Pr12C6I17 (C2/c): theory against experiment

### Volume
| source | value | notes |
|---|---|---|
| r2SCAN+rVV10 | 34.15 Å³/atom | calculated |
| expt. | 33.56 Å³/atom | diffraction |